First-principles data

| compound | space group | case | theory | remark | result | lab value |
|---|---|---|---|---|---|---|
| Co2GaY3 | P4/mmm, tetragonal | ε_biax = -0.75% in the (001) plane | DFT (LDA) | - | average DOS within approximately ±0.2 eV of the Fermi level 0.670 states/eV per atom; spin polarization ratio near the Fermi energy 3.96 %; maximum local spin moment 0.548 μB | - |
| La2PtGe3 | Imm2 | - | PET-OMAD-S (machine-learned potential) | - | mean atomic volume 22.5 Å³/atom | - |
| IrNiSi | P4_2/mmc, tetragonal | - | DFT-r2SCAN | - | formation energy from the elements -0.54 eV/atom | - |
| BaO6PtTe | P312, trigonal | - | DFT-PBEsol | - | effective mass of electrons 1.21 m0 | - |
| CaSbSn2 | P4/mmm, tetragonal | - | PET-OMat-S (machine-learned potential) | - | bulk modulus 43 GPa | - |
| CaLaNi | I4mm, tetragonal | - | BLYP | - | formation energy from the elements -0.17 eV/atom | - |
| TiHf2V | F-43m | - | MACE-MPA-0 (machine-learned potential) | - | lowest ω_opt(Γ) (< 0 if imaginary) -69.98 cm⁻¹ | - |
| Fe3Ge | Fm-3m | - | DFT-HSE06 | doubtful: the run may have ended in a false, metastable or unconverged electronic or spin state | average DOS within approximately ±0.2 eV of the Fermi level 0.755 states/eV per atom; spin polarization ratio near the Fermi energy -72.13 %; maximum local spin moment 3.033 μB | Fe3Ge (Pm-3m): ordered moment 2.2 μB (for Fe, magnetization and Mossbauer spectroscopy) |
| CoGaMn2 | F-43m, cubic | ε_biax = +1.6% in the (111) plane | DFT-r2SCAN | - | magnetic moment 2.00 μ_B/atom | unstrained CoGaMn2 (F-43m): saturation moment per atom 0.5125 μB (polycrystal, 5 K, SQUID VSM magnetisation) |
| HfPdCoSi2 | I-4m2 | - | r²SCAN-L | - | mean atomic volume 14.4 Å³/atom | - |
| ordered VCoSi0.75Ge0.25 | P-43m, cubic | - | TASK | - | effective mass of electrons 0.39 m0 | - |
| CuSr2 | Pnnm, orthorhombic | - | MACE-MPA-0 (machine-learned potential) | without LO-TO splitting | highest phonon wavenumber at q = 0 (without LO–TO splitting) 132 cm⁻¹ | - |